Simulation summary

SiO2 in No. 206 by r²SCAN0 -> volume 12.5 A^3/atom; vs observed: SiO2 (P3121): volume 12.56 Å³/atom (diffraction)
CaV4CoInSi in No. 63 by r2SCAN -> volume 17.1 A^3/atom